Compound; Space group; System; Functional; Remark; Result; experimental value
vanadium ditelluride; -; 2D sheet; r²SCAN; -; ionization energy 5.24 eV; -
ordered Sn1.5Ge0.5C; P6_3mc, hexagonal; +3% (11-20) biaxial strain, out-of-plane dimension fixed; GGA-PBEsol; doubtful; energy relative to the unstrained cell 20.57 meV/atom; -
Mo3Nb3Al2C4; P-3m1; -1% uniaxial strain along [11-20]; GGA-PBE; -; "lattice constant a 3.079 Å; lattice constant c 18.97 Å; density 7.174 g/cm³; mean distance to the nearest neighbour 2.257 Å; shortest distance from Al to its first shell of neighbours 2.801 Å; longest distance from Al to its first shell of neighbours 3.079 Å"; -
Sr2ZrRuO6; P4/mbm; -; GGA-PBEsol; -; density of states within about 0.4 eV of the Fermi level 0.364 states/eV per atom; -
TaNbS5; Imma, orthorhombic; -; PW91; doubtful: the average over energy may be far from the value at the Fermi level itself, and can even change the other way; density of states within about 0.4 eV of the Fermi level 0.421 states/eV per atom; -
ScBi2FeO6; R3, rhombohedral; +2% biaxial strain parallel to (0001); GGA-PBEsol; -; "hole mass (harmonic mean over directions) 3.223 m_e; largest spin moment on one atom 3.937 μB; energy relative to the unstrained cell 8.633 meV/atom; mean in-plane stress, positive in tension 5.507 GPa"; -
CdHgS2; P-4m2; +2% uniaxial strain along [110]; MACE-MPA-0 (machine-learned potential); -; "energy relative to the unstrained cell 0.740 meV/atom; uniaxial stress, positive in tension 0.459 GPa"; -
ordered In0.5Ga0.5S0.5Te0.5; Fmmm, orthorhombic; under 2 GPa; r²SCAN; -; calculated band gap 0.00 eV; -
nickel(II) sulfide; P4_2/mmc, tetragonal; -; PET-OMat-S (machine-learned potential); -; lowest optical phonon at the zone centre (negative if imaginary) 156.3 cm⁻¹; -
Y3ScO6; P3m1, trigonal; -; GGA-PBE; -; mean electron effective mass 1.22 m_e; -
rock-salt CaO; Fm-3m; -; PBE+D3; "doubtful; without LO-TO splitting"; highest zone-center phonon frequency 263 cm-1; highest zone-centre phonon = 295 cm⁻¹ (infrared dielectric response)
lithium gallate; P4mm, tetragonal; -; optB86b-vdW+U; -; volume 13.1 Å³/atom; LiGaO2 (Pna21): volume = 10.75 Å³/atom (diffraction)
zinc germanium nitride; R3m, rhombohedral; -0.8% biaxial strain parallel to (0001); GGA-PBEsol; -; volume 11.4 Å³/atom; unstrained ZnGeN2 (Pna21): volume = 11.40 Å³/atom (diffraction)
BaSrAsI; R3m, rhombohedral; -; GGA-PBEsol; doubtful; hole mass (harmonic mean over directions) 0.633 m_e; -
CdMnTe2; Cm, monoclinic; uniaxial [010] strain of +1.5%, laterally clamped; GGA-PBEsol; -; "mean distance to the nearest neighbour 2.709 Å; shortest distance from Cd to its first shell of neighbours 2.790 Å; longest distance from Cd to its first shell of neighbours 2.813 Å"; -
hawleyite (cadmium sulfide); -; +1.5% (111) biaxial strain, out-of-plane dimension fixed; GGA-PBE; without LO-TO splitting; highest zone-center phonon frequency 206 cm-1; CdS (F-43m): highest zone-centre phonon = 246 cm⁻¹ (film, 4.1 nm, 100 K, in situ resonant Raman)